ZrTaC2 in P4/mmm, No. 123, on the lattice of TaNbC2
functional: PBE
resistivity times mean free path, ρλ (in the basal plane): 9.870 10⁻¹⁶ Ω m²
resistivity times mean free path, ρλ (along c): 9.065 10⁻¹⁶ Ω m²

HfSSe in P3m1, No. 156, at 2 GPa
functional: PBE+D3(BJ)
lowest optical phonon at the zone centre (negative if imaginary): 113.2 cm⁻¹

NaH in Fm-3m
functional: AM05
mean electron effective mass: 0.47 m_e

AlI3, sheet
functional: HSE06+D3(BJ)
calculated smallest direct gap: 3.356 eV

delta-MoN in P63mc, No. 186, +0.75% biaxial strain in the (0001) plane
functional: PET-OMat-S (machine-learned potential)
energy relative to the unstrained cell: 1.782 meV/atom
mean in-plane stress, positive in tension: 3.785 GPa

Mn2Cd3Te5 in R-3m, No. 166, +0.75% uniaxial strain along [11-20]
functional: PBEsol
remark: not the ground state
lattice constant c: 50.90 Å
density: 7.116 g/cm³
mean distance to the nearest neighbour: 2.879 Å
shortest distance from Cd to its first shell of neighbours: 2.922 Å
longest distance from Cd to its first shell of neighbours: 3.095 Å
mean transverse strain: -0.212 %

Te in P4/mmm
functional: PET-MAD-S 1.6 (machine-learned potential)
bulk modulus: 48 GPa
expt.: Te (trigonal, P3121): bulk modulus 22 GPa

CdGeNAs in P3m1, No. 156
functional: PET-OMat-S (machine-learned potential)
lowest optical phonon at the zone centre (negative if imaginary): 63.89 cm⁻¹

ordered Zr0.5Ti0.5TaSi in Amm2, No. 38
functional: PET-MAD-S 1.6 (machine-learned potential)
lowest optical phonon at the zone centre (negative if imaginary): -104.9 cm⁻¹

CdBaAs2O7 in P-1, No. 2, -1.5% biaxial strain in the (001) plane
functional: HSE06@PBE
calculated smallest direct gap: 4.483 eV

Zr2SrPbO6 in P4/mmm, No. 123
functional: r2SCAN
volume: 14.3 Å³/atom

PdHfO3 in R-3, +2% uniaxial strain along [0001]
functional: PET-OMAD-S (machine-learned potential)
energy relative to the unstrained cell: 1.431 meV/atom
uniaxial stress, positive in tension: 1.838 GPa

ordered Cd0.8Hg0.2Te in Cm, No. 8
functional: SCAN
remark: doubtful: it includes the strain energy of another functional's geometry
formation energy: -0.42 eV/atom

TaMoIr2 in P4/mmm
functional: optB88-vdW
density of states within about 0.2 eV of the Fermi level: 0.712 states/eV per atom
mean Fermi velocity: 5.717 10⁵ m/s

TiNbV2N4 in P3m1, -4.5% biaxial strain in the (0001) plane, other dimensions held
functional: PBEsol
density of states within about 0.2 eV of the Fermi level: 0.442 states/eV per atom
energy relative to the unstrained cell: 102.7 meV/atom
mean in-plane stress, positive in tension: -38.12 GPa

Ga2Li in Fm-3m, No. 225
functional: PBE
volume: 17.9 Å³/atom

ordered Hf0.5Ti0.5B in Pmc21, No. 26, -1% uniaxial strain along [100]
functional: PET-MAD-S 1.6 (machine-learned potential)
energy relative to the unstrained cell: 1.568 meV/atom
uniaxial stress, positive in tension: -4.237 GPa

Ge2As2STe4 in Cm
functional: PBE
density: 5.346 g/cm³
mean distance to the nearest neighbour: 2.615 Å
lattice constant a: 13.44 Å
lattice constant b: 5.759 Å
lattice constant c: 9.459 Å
β of the conventional cell: 134.7 °

HfCl4 in P2/c, No. 13, -1% uniaxial strain along [001]
functional: optB88-vdW
mean electron effective mass: 2.51 m_e

BiAs in R3m, No. 160
functional: MACE-MPA-0 (machine-learned potential)
remark: doubtful: it relaxed to a cell whose proportions differ from the given one's by over 8%
lowest optical phonon at the zone centre (negative if imaginary): 121.2 cm⁻¹

ordered Si3.5Ge1.5C2 in R3m, No. 160
functional: GFN1-xTB (tight binding)
density of states within about 0.4 eV of the Fermi level: 0.265 states/eV per atom

AgTa2 in P-3m1, No. 164
functional: PBE
bulk modulus: 162 GPa

WCl6 in Im-3m, No. 229, +1% biaxial strain in the (001) plane
functional: r2SCAN+rVV10
volume: 34.7 Å³/atom
expt.: unstrained WCl6 (R-3): volume 25.50 Å³/atom (diffraction)

NbTiCP in R3m, No. 160
functional: PET-OMat-S (machine-learned potential)
volume: 13.4 Å³/atom